Calculations on a two-dimensional crystal of Sb2Te3 [No. 166] (3-layer-thick film) with hybrid DFT (HSE06) yield a theoretical band gap of 0.4 eV. As measured, bulk Sb2Te3 (rhombohedral, R-3m) has a band gap of 0.3 eV.
Calculations on Li4NbO12Ta3 [No. 146] with DFT-LDA yield a theoretical band gap of 3.5 eV. As measured, LiNb0.25Ta0.75O3 (alloy, R3c) has a band gap of 4.18 eV (diffuse reflectance).
Calculations on the CdMgSSe(11-20) surface [No. 156] (6.3 Å thick) with HSE06@PBE yield a theoretical band gap of 3.1 eV.
With DFT (PBEsol), we obtain for the As2GaIn4Sb3(11-20) surface [No. 160] (6.7 Å thick) a theoretical band gap of 0.2 eV.
With DFT (r2SCAN), we obtain for STe2Y2 [No. 38] a theoretical band gap of 1.0 eV.
With rev-vdW-DF2, we obtain for B2O3 [No. 167] a theoretical band gap of 4.6 eV. In experiments on B2O3 (phase not stated), the band gap is 9.0 eV.
With DFT-LDA, we obtain for the Cl3CsMg(10-10) surface [No. 194] (18.7 Å thick) a theoretical band gap of 5.5 eV. Measurements on bulk Cl3CsMg (P63/mmc) find a band gap of 8.5 eV.
With DFT (r2SCAN), we obtain for NiPdSi2 [No. 4] a theoretical band gap of 0.0 eV.
With HSE06+D3(BJ), we obtain for SiGeO4 [I-4m2] a theoretical band gap of 6.0 eV.
Calculations on AsNbP [No. 12] with PW91 yield a theoretical band gap of 0.0 eV.
With HSE06@PBE, we obtain for the (1 1 0) surface of stishovite (O2Si) (11.8 Å thick) a theoretical band gap of 5.9 eV. When bulk O2Si (P42/mnm) is measured, the optical gap is 8.75 eV (single crystal, 290 K, optical absorption threshold).
With HSEsol, we obtain for a two-dimensional crystal of scacchite (Cl2Mn) [No. 166] (3-layer-thick film) (remark: not the ground state) a theoretical band gap of 4.4 eV.
With HSE06@PBE, we obtain for Br3Cd3ClF2 [No. 42] a theoretical band gap of 3.0 eV.
Calculations on a sheet of Cr2I3Br3 with hybrid DFT (HSE06) yield a theoretical band gap of 2.3 eV.
With DFT (PBE), we obtain for a two-dimensional crystal of SeTeW [No. 164] (3-layer-thick film) a theoretical band gap of 0.6 eV.
Calculations on AuCu2AsSe2S2 [Cmm2] with DFT (PBE) yield a theoretical band gap of 0.0 eV.